r2SCAN meta-GGA run on NiAs-type vanadium(II) sulfide, pressure: 5 GPa finished: change in volume = -2.780 %
r2SCAN meta-GGA run on Sc4AgGa2In (R-3m), at 12 GPa finished: density of states within about 0.2 eV of the Fermi level = 0.725 states/eV per atom
r2SCAN meta-GGA run on Hg4SSe2Te (C2) (remark: doubtful) finished: energy of formation = -0.21 eV/atom
SevenNet-l3i5 (machine-learned potential) run on Co6NiTi2Si2 (P3m1) finished: bulk modulus = 170 GPa
SevenNet-0 (machine-learned potential) run on AlMnBi2O6 (No. 123) (remark: without LO-TO splitting) finished: top optical phonon = 577 cm-1
rMS-RPBEl run on zinc-blende SiGe finished: energy relative to the P4322 order = 13.01 meV/atom
r2SCAN meta-GGA run on PdZr3Hf3Sb2 (No. 189) finished: lattice constant a = 7.787 Å, lattice constant c = 3.686 Å, density = 9.943 g/cm³, mean distance to the nearest neighbour = 2.849 Å
TASK run on BiAs7O12 (P1) finished: mean electron mass = 1.15 m_e
r²SCAN0 run on chalcopyrite MgSiAs2 (I-42d), -3% biaxial strain in the (100) plane finished: calculated smallest direct gap = 2.446 eV, median energy of the optical transitions = 5.824 eV; vs experiment: unstrained MgSiAs2 (I-42d): band gap = 1.83 eV
MACE-MPA-0 (machine-learned potential) run on Cu2STe (No. 122) finished: lowest optical phonon at the zone centre (negative if imaginary) = 61.21 cm⁻¹
PBEsol+SOC run on PtReSe2Te2 (No. 164) (remark: doubtful: the run may have ended in a false, metastable or unconverged electronic or spin state) finished: net moment = 0.11 μB/atom
DFT-LDA run on Ga2SiGeO6 (P31m) finished: mean electron mass = 0.31 m_e
HSE06 hybrid DFT run on MoSnSe4 (No. 8), pressure: 4 GPa finished: density of states within about 0.2 eV of the Fermi level = 0.260 states/eV per atom
SevenNet-l3i5 (machine-learned potential) run on PdPt2IrSi4 (No. 6) finished: volume = 15.2 Å³/atom
MS-B86bl run on FeRbF6 (No. 166) finished: net moment = 0.38 μB/atom
WC run on MoNbSi2C4 (No. 156), P3m1 ordering, 30% unlike pairs (remark: doubtful: it includes the strain energy of another functional's geometry) finished: energy of formation = 0.16 eV/atom
rev-vdW-DF2 run on 2H-VS2 (P63/mmc), +2.4% shear strain between [1-100] and [0001] finished: density of states within about 0.2 eV of the Fermi level = 0.564 states/eV per atom, spin polarisation near the Fermi level = -34.82 %, largest spin moment on one atom = 0.700 μB, energy relative to the unstrained cell = 0.332 meV/atom, shear stress = 0.249 GPa
HSE06 hybrid DFT run on FePd3Pt5 (Imm2), spins ferromagnetic finished: net moment = 0.81 μB/atom
SOGGA11 run on Zr2N2Te (Immm) (remark: doubtful) finished: mean electron mass = 0.34 m_e
HSE06 hybrid DFT run on BiLuO2 (No. 166), +1.5% [0001] uniaxial strain finished: density of states within about 0.2 eV of the Fermi level = 0.099 states/eV per atom
mBJ run on BiCs6SbSe6 (No. 160) finished: median energy of the optical transitions = 6.101 eV
HSEsol run on GeSi5 (P3m1), on the lattice of SnSi5 finished: calculated band gap = 0.99 eV
HSE06 hybrid DFT run on potassium tetratitanate (No. 12), pressure: 16 GPa (remark: doubtful) finished: hole mass (harmonic mean over directions) = 4.906 m_e
HSE06 hybrid DFT run on CrCdInBr6 (No. 149) finished: net moment = 0.33 μB/atom
r2SCAN meta-GGA run on RuCu5Al (R3m) finished: density of states within about 0.2 eV of the Fermi level = 0.579 states/eV per atom
HSE06 hybrid DFT run on W5Si3 (I4/mcm) finished: volume = 14.2 Å³/atom
r2SCAN meta-GGA run on Sc3CoGa3Ge2 (P-62m) finished: volume = 16.7 Å³/atom
GGA-PBEsol run on ZnCoSr2O2S2 (No. 156) finished: net moment = 0.37 μB/atom
HSEsol run on Al3PtFe2 (No. 123), +1% [100] uniaxial strain finished: calculated band gap = 0.00 eV
M06-SX run on Rh4Zr4Sb3As (No. 215) finished: calculated smallest direct gap = 1.663 eV
GGA-PBEsol run on CuIn2Co2 (No. 160) (remark: doubtful) finished: net moment = 0.41 μB/atom
WC run on LaAuSeSO8 (P3m1) (remark: doubtful: it includes the strain energy of another functional's geometry) finished: energy of formation = -1.16 eV/atom